First-principles data

| compound | space group | case | experiment | functional | result |
|---|---|---|---|---|---|
| Ge<sub>5</sub>Si<sub>2</sub>C | P3m1 | biaxially strained by -0.5% in the (0001) plane | - | GFN1-xTB (tight binding) | volume 20.8 Å³/atom |
| InBi<sub>3</sub>Te<sub>3</sub> | R3m | biaxially strained by +3% in the (0001) plane | - | optB88-vdW | energy relative to the unstrained cell 5.034 meV/atom; mean in-plane stress, positive in tension 0.816 GPa |
| Pt<sub>4</sub>SiHf<sub>3</sub> | Pm | - | - | PET-MAD-S 1.6 (machine-learned potential) | volume 17.7 Å³/atom |
| HfS<sub>2</sub> | Fd-3m | biaxially strained by -1% in the (111) plane | - | PBE | hole mass (harmonic mean over directions) 0.456 m_e; energy relative to the unstrained cell 1.709 meV/atom; mean in-plane stress, positive in tension -1.094 GPa |
| InGa<sub>2</sub>N<sub>3</sub> | P3m1 | biaxially strained by +2% in the (0001) plane | - | PBEsol | volume 13.0 Å³/atom |
| InBAl<sub>2</sub>P<sub>4</sub> | Pm | - | - | GFN1-xTB (tight binding) | lowest optical phonon at the zone centre (negative if imaginary) 60.80 cm⁻¹ |
| LiBa<sub>6</sub>Sc | P-6m2 | - | - | PBE | volume 51.1 Å³/atom |
| CaHgC<sub>2</sub>O<sub>6</sub> | R-3 | - | - | r²SCAN | mean electron effective mass 0.90 m_e |
| InGaNAs | Cm | - | - | LDA | formation energy -0.12 eV/atom |
| Cu<sub>2</sub>TlSe<sub>2</sub> | I4/mmm | biaxially strained by +1.2% in the (100) plane | - | PBE | volume 22.3 Å³/atom |
| Ga5Al3Se8 | P3m1 | +1.12% shear strain between [1-100] and [0001] | - | HSE06@PBE | computed smallest direct gap 1.954 eV |
| hexagonal-diamond Ge | - | biaxially strained by +1.2% in the (10-10) plane | - | Tersoff (force field) | energy relative to the unstrained cell 3.438 meV/atom; mean in-plane stress, positive in tension 2.004 GPa |
| Sr<sub>2</sub>GaAsN<sub>4</sub> | P4mm | - | - | PBE | density of states within about 0.2 eV of the Fermi level 0.280 states/eV per atom |
| B<sub>5</sub>AlN<sub>6</sub> | R3 | uniaxially strained by -1% along [0001] | - | PET-MAD-S 1.6 (machine-learned potential) | energy relative to the unstrained cell 1.413 meV/atom; uniaxial stress, positive in tension -6.860 GPa |
| In<sub>3</sub>Ga<sub>3</sub>NAs<sub>5</sub> | Pm | uniaxially strained by -0.8% along [001] | - | PBEsol | longest distance from N to its first shell of neighbours 2.301 Å; mean transverse strain 0.180 % |
| 2H-WSe<sub>2</sub> | - | - | WSe2 (monolayer, P63/mmc): hole mass 0.45 m_e (monolayer, temperature dependence of Shubnikov-de Haas oscillation amplitude) | PBEsol | hole mass (harmonic mean over directions) 0.833 m_e |